Calculated properties

Task: estimate the the study of doping limits (r2SCAN+rVV10, against HSE06's band edges) result for Cu3Hg2In3Te8 [P-4].
Answer: E_C − E_F at the n-type doping limit 0.271 eV and p-type doping limit relative to the valence band maximum -0.05 eV

In the lab, Ta0.2W0.8 (alloy, Im-3m) shows a Young's modulus of 321 GPa (polycrystal, powder metallurgy, read from smoothed curve).
Q: What does DFT-r2SCAN give for TaW4 [R-3m]?
A: The shear modulus μ is 135 GPa and the Young's modulus is 352 GPa.

Q: What does DFT-HSE06 give for La2ZnO4 [Pnma]?
A: The calculated smallest direct band-gap energy E_g,dir is 4.40 eV, the calculated electronic band gap E_g with SOC included is 4.36 eV, the density is 5.60 g/cc and the energy relative to competing phases is 36 meV atom⁻¹.

In the lab, Rb2AgNbS4 (Fddd) shows a volume of 29.60 Å³/atom (diffraction).
Q: What does DFT-r2SCAN give for Rb2AgNbS4 [Fddd]?
A: The mean atomic volume is 30.2 Å3/atom.